Computed values

Formula	Space group	measured	Method	Volume [Å³/atom]
potassium niobium sulfide K4Nb2S11	Pca2_1	volume 25.87 Å³/atom (293 K, diffraction)	hybrid DFT (HSE06)	27.2